Formula; Space group; Case; expt.; Theory; Remark; Result
trigonal IrBaGeO6; P312; +1% (0001) biaxial strain; -; MACE-MPA-0 (machine-learned potential); -; mean atomic volume 15.4 Å³ per atom
monoclinic AgAuC4P4; P2/c; -; -; GGA-PBEsol; -; average distance from the P site to its first coordination shell 1.584 Å
triclinic Zn3P2O8; P-1; -; Zn3P2O8 (phase not stated): formation enthalpy -2892 kJ/mol (298 K); DFT-LDA; doubtful: it includes the strain energy of another functional's geometry; E_f -2.24 eV/atom
triclinic C6H11NO5; P1; at a pressure of 2 GPa; -; DD-PBE0; -; calculated energy gap 8.71 eV
tetragonal TiSc2MgO; P4/mmm; -; -; TPSS; -; electronic DOS in a window of about ±0.2 eV centered on the Fermi energy 0.732 states/eV per atom
InNbO4; P-1; -; -; BEEF-vdW; doubtful: it includes the strain energy of another functional's geometry; E_f -2.20 eV/atom
trigonal AlBaGeH; P3m1; ε_[0001] = +0.5%, uniaxial; -; DFT-LDA; -; calculated energy gap 0.65 eV
Mo2Ir3Co3; Pm; -; -; GGA-PBEsol; -; magnetic moment 0.13 Bohr magnetons per atom
SnInBiTe4; -; sheet, +2% uniaxial strain along a shortest lattice vector; -; HSEsol; -; "calculated minimum direct band gap 1.408 eV; energy difference ΔE with respect to the unstrained lattice -3.062 meV/atom; uniaxial stress as force per unit width (positive for tension) 0.300 N/m"
tetragonal In5RhHf; P4/mmm; -; -; r2SCAN-L; -; electronic DOS in a window of about ±0.2 eV centered on the Fermi energy 0.411 states/eV per atom
tetragonal PdMn2Hf3; P4/mmm; +2% (110) biaxial strain; -; GGA-PBEsol; -; "electronic DOS in a window of about ±0.2 eV centered on the Fermi energy 0.638 states/eV per atom; energy difference ΔE with respect to the unstrained lattice 9.670 meV/atom; half-trace of the in-plane stress tensor (compression negative) 4.666 GPa"
monoclinic FeLaBaAsO6; Cm; -; -; SevenNet-0 (machine-learned potential); without LO-TO splitting; highest optical phonon frequency at Γ 589 cm⁻¹
monoclinic In2Ag6Cu3; C2/m; -; -; DFT-LDA; -; electronic DOS in a window of about ±0.4 eV centered on the Fermi energy 0.294 states/eV per atom
CrIr2; I4/mmm; on the lattice of CrPt2; -; MS1; -; magnetic moment 0.00 Bohr magnetons per atom
WNb6; I4/mmm; -; -; SevenNet-l3i5 (machine-learned potential); -; mean atomic volume 18.0 Å³ per atom
cubic SnAu4Li; F-43m; -; -; PET-OMat-S (machine-learned potential); without LO-TO splitting; highest optical phonon frequency at Γ 206 cm⁻¹
trigonal MoNb2S2Se4; P3m1; -; -; r2SCAN+rVV10; -; mean atomic volume 21.4 Å³ per atom
tetragonal TlPd6Sb; P4/mmm; -; -; PET-OMAD-S (machine-learned potential); -; bulk modulus 162 GPa
orthorhombic ZnY2N; Cmcm; fixed In2ZnN cell; -; r²SCAN; -; "mean NN distance 2.429 Å; average distance from the Y site to its first coordination shell 2.423 Å"
hcp Ru; P63/mmc; -0.75% uniaxial strain along [11-20]; unstrained Ru (P63/mmc): volume 13.55 Å³/atom (diffraction); DFT-LDA; -; mean atomic volume 13.0 Å³ per atom
tetragonal CoIrHf6; I4/mmm; -; -; GGA-PBEsol; -; E_f -0.34 eV/atom
tetragonal SnIn4Ni3; P4mm; -; -; r²SCAN; -; "crystal density 8.643 g/cc; mean NN distance 2.763 Å; unit cell dimension a 3.141 Å; unit-cell parameter c 14.69 Å; average distance from the Ni site to its first coordination shell 2.835 Å"
tetragonal Al2LuLaO6; P4/mmm; at a pressure of 6 GPa; -; vdW-DF2; -; mean atomic volume 10.7 Å³ per atom
hexagonal PdCaAs; P-6m2; -; -; AM05; -; "electronic DOS in a window of about ±0.2 eV centered on the Fermi energy 0.425 states/eV per atom; Fermi velocity averaged over the Fermi surface 6.416 10⁵ m/s"
rhombohedral Al3CrHg2O8; R-3m; -; -; PET-OMat-S (machine-learned potential); without LO-TO splitting; highest optical phonon frequency at Γ 709 cm⁻¹
monoclinic AsOF; Cc; -; -; PBEsol+D3(BJ); -; effective mass of electrons 0.85 mₑ
tetragonal CoCa2O3Br; P4/nmm; -; -; rVV10; -; "GH 37.96 GPa; modulus of elasticity (Hill average) 93.84 GPa; elastic stiffness coefficient c11 183.4 GPa; elastic stiffness coefficient c12 52.47 GPa; elastic stiffness coefficient c13 27.85 GPa; elastic stiffness coefficient c33 53.45 GPa"
orthorhombic GaScYN3; Imm2; -; -; GGA-PBEsol; -; mh* (harmonic average over directions) 0.564 mₑ
trigonal Al3PtTiTa; P-3m1; ordered P-3m1 structure with 62% unlike-atom pairs; -; GGA-PBEsol; -; mean atomic volume 15.3 Å³ per atom
monoclinic Hg3MgS4; C2/m; fixed MgHg3Se4 cell; -; GW (G0W0@r2SCAN); -; calculated minimum direct band gap 1.978 eV
trigonal NbHfCSb; P-3m1; -; -; GGA-PBEsol; -; electronic DOS in a window of about ±0.2 eV centered on the Fermi energy 0.424 states/eV per atom
VFe2Al; Fm-3m; -; -; r²SCAN; -; calculated energy gap 0.19 eV